PET-OMAD-S+D3(BJ) (machine-learned potential) predicts that a nanosheet of stibnite Sb₂S₃ (space group Pnma, #62) (2-layer-thick film) has a cleavage energy Ecl of 0.9 J m-2. LDA gives RuCoSi2 (space group P21) a magnetic moment per atom of 0.0 μB per atom. HSE06@PBE gives a sheet of BiSbSeTe2 (space group C2/m) (2 layers) a calculated min. direct gap of 0.723 eV. r2SCAN+rVV10 predicts that triclinic Al₈C₃Si₃ (space group P1̄, #2) has a mean density of states in a window of roughly ±0.4 eV centred on EF of 0.243 states/eV per atom. r2SCAN+rVV10 predicts that monoclinic Na₂AlGaSi₄O₁₂ (space group C2, #5) has a hole eff. mass (directional harmonic avg.) of 4.840 mₑ. r2SCAN+D3(BJ) predicts that a nanosheet of Ge₃H (Br substitution at the outermost H sites) has an electron affinity of 5.1 eV. GGA-PBE predicts that a (101̄0)-cut slab of Fe₂Ni (parent-cubic {211} orientation, with a thickness of about 10 Å) has a work function of 4.2 eV. SevenNet-0 (machine-learned potential) gives a neutral V_N center (next to 5 Hf and 1 Ti) in orthorhombic ordered Hf₀.₇₅Ti₀.₂₅N (space group Pmm2, #25) (32 atoms per supercell, pure elements as reference) a ΔEf of 3.5 eV. PBE+D3 predicts that orthorhombic K₃Cl₂Br(001) (space group Immm, #71) (film thickness 13.8 Å) (remark: doubtful: it includes the strain energy of another functional's geometry) has a surface energy γ of 0.4 J m-2. SCAN predicts that NaCu4S2O2 (space group P3m1) has a mean density of states in a window of roughly ±0.4 eV centred on EF of 0.329 states/eV per atom. GGA-PBEsol predicts that monoclinic YScIn₂N₄(010) (space group C2/m, #12) (film thickness 5.0 Å) has a work function of 3.8 eV. GGA-PBEsol gives monoclinic ordered Ge₀.₅Si₀.₅O₂(001) (space group C2, #5) (film thickness 19.0 Å) a surface energy γ of 1.4 J m-2. SevenNet-0 (machine-learned potential) predicts that rhombohedral ordered Mg₀.₆Zn₀.₄O (space group R3̄m, #166) has a volume of 10 Å^3/atom. GGA-PBEsol gives a F_O center (next to 2 Co and 4 Li) in tetragonal LiCoO₂ (space group P4/mmm, #123) (25% F-doped) a mean density of states in a window of roughly ±0.4 eV centred on EF of 0.734 states/eV per atom, a spin polarization near EF of -51.21 %, a cell spin magnetic moment of 6.058 μ_B and a largest on-site spin moment of 2.455 μ_B. GGA-PBE predicts that B substituting for Si in Si2N2O (space group Cmc21) (1 in 12) (remark: doubtful) has a cell spin magnetic moment of 0.997 μ_B. PET-MAD-S 1.6+D3(BJ) (machine-learned potential) gives cubic ordered Rb₂Se₀.₂₅S₀.₇₅ (space group Pm3̄m, #221) a volume of 39 Å^3/atom. GGA-PBEsol gives rhombohedral GaAlPSb(112̄0) (space group R3m, #160) (film thickness 8.2 Å) an E_vac − E_VBM of 5.0 eV. BLYP predicts that the (100) surface of ScSnSe2I (space group I-4m2) (6.8 Å film) has an E_vac − E_VBM of 4.9 eV. PBE+D3(BJ) gives a nanosheet of CuSnO₂ a largest on-site spin moment of 0.634 μ_B. HSEsol predicts that cubic BN(110) (space group F4̄3m, #216) (film thickness 3.8 Å) has an electron affinity of 5.4 eV. In experiments on BN (cubic, F-43m), the electron affinity is -0.3 eV. LDA predicts that HfGeSnSiO8 (space group I-4m2) (remark: doubtful) has a hole eff. mass (directional harmonic avg.) of 1.793 mₑ. SCAN predicts that tetragonal WSnSi₂O₈ (space group I4̄m2, #119) has a calculated electronic band gap of 0.0 eV. LDA gives tetragonal W₂TaMoGe₂Si₆ (space group I4mm, #107) (remark: doubtful: it includes the strain energy of another functional's geometry) a ΔHf of -0.4 eV atom⁻¹. GGA-PBEsol gives Co3Pt2Cu3 (space group P4mm) a mean density of states in a window of roughly ±0.4 eV centred on EF of 0.889 states/eV per atom, a spin polarization near EF of -51.26 % and a largest on-site spin moment of 1.715 μ_B. GGA-PBE gives a nanosheet of tetragonal ordered FeS₀.₅Se₀.₅ (space group P4mm, #99) (5-layer-thick film) (remark: doubtful) a work function of 4.3 eV. GGA-PBEsol predicts that BaH2 (space group Pnma) has a volume of 18 Å^3/atom. In experiments on BaH2 (Pnma), the volume is 18.54 Å³/atom (diffraction). r²SCAN predicts that a neutral Csᵢ center in orthorhombic Cs₂HgGeCl₆ (space group Amm2, #38) (30-atom supercell) has a mean density of states in a window of roughly ±0.4 eV centred on EF of 0.052 states/eV per atom. r²SCAN predicts that a C_N center (site 1 of 3) in hexagonal ordered W₀.₈Mo₀.₂N (space group P6̄m2, #187) (1/20 substitution) (remark: doubtful: the cells may differ in a second way, such as a distortion that only some of them made, so their differences needn't come from the stated change) has a substitution energy E_sub of -0.6 eV. GGA-PBEsol predicts that a neutral V_In center (site 3 of 5) in trigonal In₅GaP₆ (space group P3m1, #156) (36 atoms per supercell, pure elements as reference) has a ΔEf of 4.1 eV. PBE+D3 predicts that In4Al2Se3S3 (space group Cm) (remark: doubtful) has an electron effective mass of 0.39 mₑ. GGA-PBE predicts that monoclinic Co₂Al₃(100) (space group C2/m, #12) (film thickness 14.8 Å) (remark: doubtful: it includes the strain energy of another functional's geometry) has a surface energy γ of 0.9 J m-2. MACE-MPA-0+D3(BJ) (machine-learned potential) gives monoclinic MgGeO₃ (space group C2/m, #12) a G_VRH of 72.16 GPa, a Young's modulus E in the Hill approximation of 182.6 GPa, a ν (Hill average) of 0.265, a vL (polycrystal) of 7.199 km/s, a polycrystalline shear wave velocity of 4.071 km/s and a ΘD (elastic) of 605.1 K. Experiment gives MgGeO3 (ilmenite structure, R-3) a longitudinal speed of sound of 7.97 km/s (polycrystal) and a transverse speed of sound of 4.21 km/s (polycrystal).